Sr9Cu2Zn4O14 (C2/m): calculated and measured properties

### Volume
| source | value | notes |
|---|---|---|
| HSE06 | 15.45 Å³/atom | calculated |
| r²SCAN | 15.39 Å³/atom | calculated |
| measured | 15.44 Å³/atom | diffraction |